crystal & symmetry & case & measured & method & remark & result \\
\hline
PbCu$_2$O$_2$ & C2/c & - & band gap 1.7 eV (powder, optical measurement) & HSE06 & - & calculated energy band gap 1.58 eV \\
Al$_2$Cu$_5$Ag & R-3m & - & - & EAM (force field) & without LO-TO splitting & highest Γ-point phonon frequency 261 cm-1 \\
24R-SiC & - & +1% (0001) biaxial strain & - & PBEsol & - & ε$_⊥$ (normal to the (0001) plane) -0.207 % \\
monoclinic Nb2TiWO8 & Cm & +1.5% uniaxial strain along [001] & - & r2SCAN+SOC & - & mean density of states in a window of roughly ±0.4 eV centred on E$_F$ 0.318 states/eV per atom \\
Sc2AlBN4 & Cm & - & - & PBEsol & - & calculated energy band gap 2.19 eV \\
Ca$_4$RbAsO$_3$ & P-6m2 & [0001] axis strained uniaxially by +1.6% & - & PET-OMat-S (machine-learned potential) & - & average volume per atom 25.4 Å³/atom \\
orthorhombic perovskite CoYO$_3$ & - & - & - & HSE03 & - & calculated energy band gap 2.85 eV \\
Al$_3$GaB$_2$As$_6$ & Cm & -1.5% (001) biaxial strain & - & PBE & - & calculated E$_g$^dir 0.377 eV \\
Pt$_3$SnS$_4$ & Pmmm & - & - & MS2 & doubtful: it includes the strain energy of another functional's geometry & formation energy per atom -0.24 eV/atom \\
chalcopyrite MgSiP$_2$ & I-42d & - & band gap 2.03 eV (chalcopyrite, 298 K, pseudodirect, E perpendicular to c, photoconductivity) & HSE06@PBE & - & calculated energy band gap 1.93 eV \\
anatase-type ZrO$_2$ & - & - & ZrO2 (monoclinic, P21/c): shear modulus 97 GPa (polycrystal, extrapolated to zero porosity); ZrO2 (phase not stated): Young's modulus 200 GPa (ceramic, in tension), Poisson's ratio 0.3 (commercial gauge block ceramic), longitudinal speed of sound 7020 m/s (ceramic, sample density 5.70 g/cm3) & PBEsol & - & Voigt–Reuss–Hill shear modulus 37.59 GPa; Hill-averaged Young's modulus 105.6 GPa; energy relative to the rutile phase -23.84 meV atom⁻¹; isotropic Poisson ratio (VRH) 0.404; v$_L$ (polycrystal) 6.984 km s⁻¹ \\
CdInAlO4 & R3m & +2% uniaxial strain along [11-20] & - & PBEsol+D3 & doubtful: the differences between the cells may be largely numerical noise or rounding & reciprocal of the direction-averaged inverse hole effective mass 2.685 m_0 \\
WGeSi & Cm & +1.2% uniaxial strain along [100] & - & SevenNet-l3i5 (machine-learned potential) & - & E(ε) − E(0) 1.569 meV atom⁻¹; uniaxial stress (tension positive) 2.829 GPa \\
HfSiO$_4$ & F-43m & - & HfSiO4 (I41/amd): volume 10.73 Å³/atom (diffraction) & r²SCAN & - & average volume per atom 22.8 Å³/atom \\
TlCl & Pm-3m & - & electron mass 0.56 m_e (polaron mass, cyclotron resonance) & PBE & - & electron effective mass 0.22 m_0 \\
AlGaAs$_2$ & Cm & - & - & r²SCAN & - & average volume per atom 22.8 Å³/atom \\